Simulation summary

| crystal | space group | system | experimental value | method | remark | result |
|---|---|---|---|---|---|---|
| V3MoSi2 | Fmm2 | - | - | PBEsol | - | min. optical phonon freq. at Γ (imag. as negative) 139.6 1/cm; electron-phonon interaction constant lambda 0.730; average distance an electron travels between collisions at 300 K 1.980 nm |
| RbKPtC₂ | P3m1 | - | - | HSE06 | - | calculated band gap E_g 1.8 eV |
| TaMn₄Ru | F4̄3m | (111) plane strained biaxially by -1% | - | MACE-MPA-0 (machine-learned potential) | without LO-TO splitting | highest-frequency Γ mode without LO–TO splitting 164 1/cm |
| MgV₄GaC₂ | P6̄m2 | - | - | r²SCAN+SOC | - | enthalpy of formation -0.5 eV/atom |
| CsZnAs | C2/m | at 2 GPa | - | PBEsol | - | atomic volume 29 Å³/atom |
| ordered In₀.₆Al₀.₄As | Imm2 | - | - | HSE06 | - | calculated band gap E_g 1.3 eV |
| Ga₂S₂BrI | Pmm2 | - | - | HSE06+D3(BJ) | - | atomic volume 24 Å³/atom |
| cubic perovskite BaNbO₃ | Pm3̄m | - | - | PET-OMAD-S (machine-learned potential) | without LO-TO splitting | highest-frequency Γ mode without LO–TO splitting 523 1/cm |
| V₄GaAlN₂ | P6̄m2 | - | - | PET-MAD-S 1.6 (machine-learned potential) | without LO-TO splitting | highest-frequency Γ mode without LO–TO splitting 570 1/cm |
| Mo₃SSe₃Te₂ | P3m1 | - | - | r²SCAN+rVV10 | - | min. optical phonon freq. at Γ (imag. as negative) 12.74 1/cm |
| ScRhPt₂ | P4/mmm | uniaxial strain ∥ [100]: +1% | - | HISS | - | atomic volume 15 Å³/atom |
| C₂BiSbO₆ | R3m | - | - | optPBE-vdW | - | electron band mass 0.40 m0 |
| GaAl₃N₂As₂ | Cm | - | - | r2SCAN | - | enthalpy of formation -0.6 eV/atom |
| LuNiAs | P6₃/mmc | - | - | PBEsol | - | C44 57.15 GPa; Poisson's ratio (Voigt–Reuss–Hill average) 0.303; v_L (polycrystal) 4.418 km s⁻¹; v_t (polycrystal) 2.348 km s⁻¹; elastic-constant Debye temperature T_D 305.1 K |
| CaMgTe₂ | Cmcm | - | - | HSE06 | - | atomic volume 32 Å³/atom |
| TaSe₂ | R3̄m | +3.38% [11̄00]/[112̄0] shear strain | - | optB88-vdW | - | density of states within about 0.2 eV of the Fermi energy 0.573 states/eV per atom; average Fermi velocity 4.742 10⁵ m/s |
| Ca₃SrNb₂O₉ | P3̄m1 | - | - | HSE06 | - | min. optical phonon freq. at Γ (imag. as negative) -230.9 1/cm |
| TaRuAgCu | Pmmm | - | - | MACE-MPA-0 (machine-learned potential) | - | bulk modulus B 174 GPa |
| In₂Ga₂AlN₅ | R3m | - | - | GFN1-xTB (tight binding) | - | bulk modulus B 88 GPa |
| BaGa2O4 | P6322 | - | - | PBEsol | - | enthalpy of formation -2.2 eV/atom |
| Ca2VN3 | C2/c | on the lattice of Ca2NbN3 | - | HSEsol | - | calculated band gap E_g 1.4 eV |
| InAl₂P₂As | P3m1 | (101̄0) plane strained biaxially by +3% | - | r2SCAN | - | atomic volume 24 Å³/atom |
| ordered Hf₀.₅Zr₀.₅O₂ | P4̄2₁m | - | - | PET-OMat-S+D3(BJ) (machine-learned potential) | - | Tr(κ_L)/3 at 300 K 13.55 W m⁻¹ K⁻¹; κ_L (⊥ c, 300 K) 12.15 W m⁻¹ K⁻¹; κ_ph ∥ c at 300 K 16.34 W m⁻¹ K⁻¹; κ_l,avg (300 K, no isotope scattering) 13.66 W m⁻¹ K⁻¹ |
| ZrV4W | F-43m | at 3 GPa | - | PBEsol+DMFT | - | largest lasting magnetic moment of any d shell in the paramagnetic regime 0.221 Bohr magnetons; maximum equal-time d-shell moment 1.876 Bohr magnetons; m*/m_band 1.186 |
| ordered Sn₀.₄Si₀.₂Ge₀.₄ | R3m | at 6 GPa | - | PET-OMat-S (machine-learned potential) | - | atomic volume 25 Å³/atom |
| Ag2SI4 | I4/m | - | - | MACE-MPA-0 (machine-learned potential) | doubtful: it relaxed to a cell whose proportions differ from the given one's by over 8%; without LO-TO splitting | highest-frequency Γ mode without LO–TO splitting 181 1/cm |
| SiBr4 | I-42m | - | SiBr4 (P21/c): volume 33.91 Å³/atom (147 K, diffraction) | LDA | - | atomic volume 30 Å³/atom |
| CaZrSb₂ | R3m | - | - | PBEsol | - | atomic volume 27 Å³/atom |
| LaPt₃Al₂ | P6/mmm | - | - | WC | - | calculated band gap E_g 0.0 eV |
| wakefieldite (YVO₄) | - | uniaxial strain ∥ [001]: +1.5% | unstrained YVO4 (I41/amd): band gap 3.5 eV | r2SCAN | - | calculated band gap E_g 3.3 eV |
| Li₂SnGeSe₃S | Cm | (100) plane strained biaxially by -0.8% | - | BEEF-vdW | - | energy difference ΔE with respect to the unstrained lattice 0.758 meV atom⁻¹; mean in-plane stress (negative in compression) -0.576 GPa |
| CuAl₇ | Pmmm | - | - | r2SCAN | - | atomic volume 15 Å³/atom |